Calculated properties

With r²SCAN, we obtain for sodium hexafluoroniobate(V) in Fm-3m a K_0 of 26 GPa. When NaNbF6 (Fm-3m) is measured, the bulk modulus is 14.6 GPa (high-pressure powder diffraction). With r²SCAN+rVV10, we obtain for Cs1 F5 Pd1 in P1 (spin polarisation off) a K_0 of 25 GPa.